| Formula | Symmetry | measured | Method | Theoretical energy gap [eV] |
|---|---|---|---|---|
| In4P2AsSb | No. 5 | - | PBE | 0.00 |
| γ-SnCu3 | No. 225 | SnCu3 (Cmcm): band gap = 0 eV (metallic, no gap) | LAK | 0.00 |